DFT results

We ran GW (G₀W₀@PBE) on cubic perovskite PbSnO$_3$ and found that its calculated E$_g$ is 2.7 eV. Experiment gives PbSnO3 (Fd-3m) a band gap of 2.8 eV (powder, UV-vis diffuse reflectance).